Calculated properties

When full-Heusler FeCo2Ge (uniaxial strain ∥ [110]: +1.2%) is calculated with SevenNet-0 (machine-learned potential) (remark: without LO-TO splitting), the highest optical phonon frequency at Γ is 229 cm-1.
We ran r²SCAN+D3(BJ) on SiBr4 [I-42m] (remark: without LO-TO splitting) and found that its highest optical phonon frequency at Γ is 470 cm-1.
When RbN3 [R-3m] is calculated with DFT (PBEsol) (remark: without LO-TO splitting), the highest optical phonon frequency at Γ is 2151 cm-1. Experiment gives RbN3 (I4/mcm) a highest zone-centre phonon of 2008 cm⁻¹ (infrared).
When Ba2CN2BrI [Cm, #8] (pressurized to 3 GPa) is calculated with DFT (PBEsol) (remark: without LO-TO splitting), the highest optical phonon frequency at Γ is 2012 cm-1.
When the Zn-Zr-Ni compound ZnZrNi2 [P4/mmm, #123] is calculated with HSE06 hybrid DFT (remark: without LO-TO splitting), the highest optical phonon frequency at Γ is 223 cm-1.
We ran r2SCAN meta-GGA on Ga2SiSe [I-42d, #122] (remark: without LO-TO splitting) and found that its highest optical phonon frequency at Γ is 411 cm-1.
We ran r²SCAN+rVV10 on In2CdF4 [I4/mmm] (+2.4% biaxial strain in the (001) plane) (remark: without LO-TO splitting) and found that its highest optical phonon frequency at Γ is 363 cm-1.
We ran DFT (PBEsol) on the Hf-Nb-Ru-Zn compound HfNbRuZn [I4/mmm, #139] (remark: without LO-TO splitting) and found that its highest optical phonon frequency at Γ is 217 cm-1.
We ran r2SCAN meta-GGA on Rb2SCl6 [Fm-3m, #225] (constrained to the Rb2SeCl6 lattice) (remark: without LO-TO splitting) and found that its highest optical phonon frequency at Γ is 340 cm-1.
When the rubidium calcium thorium oxide Rb2CaThO4 [P2/m, #10] ((010) biaxial strain, ε = +3.6%) is calculated with r2SCAN meta-GGA (remark: without LO-TO splitting), the highest optical phonon frequency at Γ is 509 cm-1.
When Sb4Se3 [R-3m, #166] (pressurized to 3 GPa) is calculated with optPBE-vdW (remark: without LO-TO splitting), the highest optical phonon frequency at Γ is 191 cm-1.
When the scandium gold zinc silicide Sc3AuZn3Si2 [P-62m, #189] is calculated with DFT (PBEsol) (remark: without LO-TO splitting), the highest optical phonon frequency at Γ is 330 cm-1.
We ran PET-OMat-S (machine-learned potential) on VCo2Zn [P4/mmm] (+1.5% shear strain between [110] and [001]) (remark: without LO-TO splitting) and found that its highest optical phonon frequency at Γ is 273 cm-1.
We ran DFT (PBEsol) on Zr2AgAl2 [P4/mbm] (remark: without LO-TO splitting) and found that its highest optical phonon frequency at Γ is 387 cm-1.
When CsKGe2F6 [Pm] is calculated with r2SCAN meta-GGA (remark: without LO-TO splitting), the highest optical phonon frequency at Γ is 566 cm-1.
We ran DFT (PBEsol) on Zn2SnGeN4 [I-4, #82] (uniaxial strain ∥ [001]: +1%) (remark: without LO-TO splitting) and found that its highest optical phonon frequency at Γ is 696 cm-1.
We ran PET-OMAD-S (machine-learned potential) on the La-Ag-Pt-In compound LaAgPt2In2 [Cccm, #66] (remark: without LO-TO splitting) and found that its highest optical phonon frequency at Γ is 225 cm-1.
We ran DFT (PBEsol) on the Ru-Rh-Pt compound RuRh2Pt [I-4m2, #119] (uniaxial strain ∥ [001]: +1%) (remark: without LO-TO splitting) and found that its highest optical phonon frequency at Γ is 217 cm-1.
We ran HSE06 hybrid DFT on CsKH2I4 [I422, #97] (pressurized to 0.5 GPa) (remark: without LO-TO splitting) and found that its highest optical phonon frequency at Γ is 699 cm-1.
When rock-salt TiC [Fm-3m] (-1.5% uniaxial strain along [001]) is calculated with HSE03 (remark: without LO-TO splitting), the highest optical phonon frequency at Γ is 572 cm-1.
We ran DFT (PBEsol) on PtTe2 [P-3m1] (+1.5% shear strain between [1-100] and [11-20]) (remark: without LO-TO splitting) and found that its highest optical phonon frequency at Γ is 172 cm-1.
When the tantalum sulfide TaS2 [R-3m, #166] is calculated with vdW-DF3-opt1 (remark: without LO-TO splitting), the highest optical phonon frequency at Γ is 372 cm-1. Experiment gives TaS2 (2H, P63/mmc) a highest zone-centre phonon of 404 cm⁻¹ (single crystal, 300 K, Raman spectroscopy).
We ran r2SCAN meta-GGA on La2Cu3Si [Pmm2] (remark: without LO-TO splitting) and found that its highest optical phonon frequency at Γ is 321 cm-1.
We ran DFT (PBEsol) on CsCl-type SrTe [Pm-3m] (remark: without LO-TO splitting) and found that its highest optical phonon frequency at Γ is 79 cm-1.
When CsCl-type RhAl (uniaxial strain ∥ [110]: +2%) is calculated with PET-OMat-S (machine-learned potential) (remark: without LO-TO splitting), the highest optical phonon frequency at Γ is 284 cm-1.
When the rubidium cadmium fluoride Rb2CdF4 [I4/mmm, #139] is calculated with r²SCAN+D3(BJ)-ATM (remark: without LO-TO splitting), the highest optical phonon frequency at Γ is 440 cm-1.
When LaY2O4I [P4/mmm, #123] is calculated with r2SCAN meta-GGA (remark: without LO-TO splitting), the highest optical phonon frequency at Γ is 527 cm-1.
When TlHgRhI6 [P312] is calculated with revPBE0 (remark: without LO-TO splitting), the highest optical phonon frequency at Γ is 201 cm-1.
When Y2C electride [R-3m] (+1.6% biaxial strain in the (0001) plane) is calculated with BEEF-vdW (remark: without LO-TO splitting), the highest optical phonon frequency at Γ is 360 cm-1.
When Co3NiMn4 [Im-3m] is calculated with MACE-MPA-0 (machine-learned potential) (remark: without LO-TO splitting), the highest optical phonon frequency at Γ is 284 cm-1.
We ran PET-OMAD-S (machine-learned potential) on tetragonal SrCuO2 (uniaxial strain ∥ [100]: +1.5%) (remark: without LO-TO splitting) and found that its highest optical phonon frequency at Γ is 526 cm-1. Measurements on unstrained SrCuO2 (Cmcm) find a highest zone-centre phonon of 580 cm⁻¹ (single crystal, polarized far-infrared reflectivity fit).
We ran PET-OMAD-S (machine-learned potential) on the zinc aluminum tin antimonide ZnAl2SnSb4 [I-42m, #121] (remark: without LO-TO splitting) and found that its highest optical phonon frequency at Γ is 312 cm-1.